Computed values

Compound & Symmetry & Case & observed & Functional & Remark & Result \\
\hline
Zr2CS MAX phase & P6_3/mmc & - & resistivity = 176 μΩ cm (211 MAX phase, hexagonal, ceramic, 99.2% dense, 293.15 K, four-probe) & r²SCAN & - & basal-plane resistivity due to electron-phonon scattering at 300 K 13.20 μΩ cm; c-axis resistivity due to electron-phonon scattering at 300 K 27.31 μΩ cm; electron-phonon coupling parameter 0.158; electron mean free path (EMFP) at 300 K 19.71 nm \\
intermetallic Ti2NbSn & Ama2 & - & - & r²SCAN & - & mass density 7.038 g/cm3; mean distance to the closest neighbouring atom 2.679 Å; a 5.298 Å; b lattice parameter 7.441 Å; unit cell dimension c 7.358 Å; mean Nb-site bond distance (CN = 14) 3.049 Å \\
Cu2CdSiSeTe3 & Cm & uniaxially strained by -2% along [100] & - & PET-MAD-S 1.6 (machine-learned potential) & - & lowest ω_opt(Γ) (< 0 if imaginary) 44.22 cm-1 \\
HfPt3S8 (hafnium platinum sulfide) & P-3m1 & - & - & r2SCAN+D3(BJ) & doubtful & unit cell dimension c 21.23 Å \\
ordered Mg0.5Zn0.5O & Pmmn & ε_biax = +2% in the (100) plane & Mg0.5Zn0.5O (alloy, P63mc): band gap = 4.5 eV (film) & optB88-vdW & - & computed direct gap Eg,dir 2.539 eV \\
Al5N4P & Imm2 & - & - & rMS-RPBEl & - & near-Fermi-level density of states (DOS, window half-width ≈ 0.4 eV) 0.046 states/eV per atom \\
ordered Mo0.25W0.75 & Immm & ε_biax = -2% in the (010) plane & - & HSE06 & - & lowest ω_opt(Γ) (< 0 if imaginary) 146.1 cm-1 \\
Rb2HgO2 (rubidium mercury oxide) & I4/mmm & ε_biax = -1% in the (110) plane & unstrained Rb2HgO2 (I4/mmm): volume = 24.20 Å³/atom (diffraction) & PET-OMat-S+D3(BJ) (machine-learned potential) & - & average volume per atom 24.4 Å³/atom \\
KBiO2 & C2/c & - & - & LDA & - & computed direct gap Eg,dir 1.718 eV \\
Zn2SbTe & Amm2 & lattice fixed to that of Cu2SbTe & - & PBEsol & - & near-Fermi-level density of states (DOS, window half-width ≈ 0.2 eV) 0.383 states/eV per atom; mean Fermi speed 7.288 10⁵ m/s; intraband plasma frequency ωp (isotropic average) 5.880 eV; ρ0λ averaged over transport directions 13.94 10⁻¹⁶ Ω m² \\
intermetallic Ca2Cu3 & Immm & - & - & optB88-vdW & doubtful: it includes the strain energy of another functional's geometry & formation energy -0.21 eV/atom \\
BaScP (barium scandium phosphide) & P4/nmm & - & - & HISS & - & average volume per atom 31.9 Å³/atom \\
Ti2RuSi2 (titanium ruthenium silicide) & Immm & - & - & PBEsol & - & formation energy -0.78 eV/atom \\
Zn2SiO4 & Pbam & - & Zn2SiO4 (R-3): formation enthalpy = -1643 kJ/mol, or -2.433 eV/atom (298 K, Kubaschewski's thermochemical tables) & vdW-DF2 & - & formation energy -1.99 eV/atom \\
intermetallic CuSn2 & Pnnm & lattice fixed to that of AuSn2 & - & AM05 & - & near-Fermi-level density of states (DOS, window half-width ≈ 0.2 eV) 0.461 states/eV per atom \\
Ca6HfSe5S3 & Fmm2 & - & - & LDA & - & average volume per atom 24.4 Å³/atom \\